Simulation summary

monoclinic europium orthotantalate (space group C2/c, no. 15) was studied in GAM, where its density of electronic states g(E) within roughly 0.4 eV on either side of the Fermi level equals 1.103 states/eV per atom, its spin polarisation in the vicinity of the Fermi level equals 96.21 % and its largest single-site spin moment (m_max) equals 6.243 Bohr magnetons. Within r2SCAN+D3(BJ), monoclinic C₄H₄N₆S₂ (space group C2/c, no. 15) (at 4 GPa) is found to have a maximum distance from N to its first-shell neighbors of 1.360 angstrom and a volumetric change of -15.21 %. monoclinic Mg₂Ge₃ZnO₆ (space group Pm, no. 6) was studied in rev-vdW-DF2, where its absorption edge at α = 10 μm⁻¹ equals 2.008 eV, its spectral reflectance at 589 nm equals 25.10 %, its refractive index at 589 nm equals 2.807, its extinction coefficient κ (λ = 589 nm) equals 0.706, its refractive index at 193 nm equals 1.837 and its extinction coefficient κ (λ = 193 nm) equals 1.425. orthorhombic ordered FeCoPd₂As₁.₅P₀.₅ (space group Fmm2, no. 42) (+1.2% shear strain between [010] and [001]) was studied in HSE06, where its calculated energy band gap equals 0.00 eV. tetragonal xenon difluoride (space group I4/mmm, no. 139) was studied in mBEEF, where its m_h* (harmonic average over directions) equals 2.042 m0. tetragonal calcium titanate perovskite (-0.75% uniaxial strain along [110]) was studied in r2SCAN, where its V/N equals 11.1 Å^3/atom. In experiments on unstrained CaTiO3 (I4/mcm), the volume is 11.76 Å³/atom (298 K, diffraction). Within r2SCAN, PrNiSi (space group I41md) is found to have a V/N of 19.5 Å^3/atom. C3GeSi10 (space group R3m) was studied in r2SCAN, where its volumetric mass density equals 2.888 g/cm3, its average nearest-neighbor distance equals 2.083 angstrom, its a-axis length equals 3.515 angstrom, its length of lattice vector c equals 62.80 angstrom and its average nearest-neighbor distance at the 4-coordinate C site equals 2.015 angstrom. monoclinic C₃H₃ClN₂O₃ (space group P2₁/m, no. 11) was studied in rVV10, where its m_e* equals 3.79 m0. Within HSE12+SOC, Ni2PdCuIn8 (space group P422) is found to have a density of electronic states g(E) within roughly 0.4 eV on either side of the Fermi level of 0.310 states/eV per atom. hexagonal Ti₃GaN₂ (space group P6₃/mmc, no. 194) (at 5 GPa) was studied in HSE06, where its density of electronic states g(E) within roughly 0.4 eV on either side of the Fermi level equals 0.374 states/eV per atom. Within r2SCAN, Sc2SbS (space group Pmmn) is found to have a Debye temperature Θ_D from the average sound velocity of 396.0 K. rhombohedral NaAl₂TaO₆ (space group R3̄, no. 148) was studied in SCAN (remark: doubtful: it includes the strain energy of another functional's geometry), where its ΔE_f equals -3.00 eV/atom. tetragonal V₃Cr₂Al (space group P4/mmm, no. 123) was studied in PET-OMat-S (machine-learned potential), where its V/N equals 13.1 Å^3/atom. cementite-type Cr₃C was studied in HISS, where its calculated energy band gap equals 0.00 eV. Within PBEsol, orthorhombic PdZn (space group Pmmn, no. 59) is found to have a density of electronic states g(E) within roughly 0.2 eV on either side of the Fermi level of 0.323 states/eV per atom, an average electron speed at the Fermi level of 8.130 10⁵ m/s, a Voigt–Reuss–Hill shear modulus of 34.80 GPa, an E_Hill of 96.88 GPa, an isotropic Poisson ratio (VRH) of 0.392 and a polycrystalline longitudinal elastic wave velocity v_l of 4.392 km/s.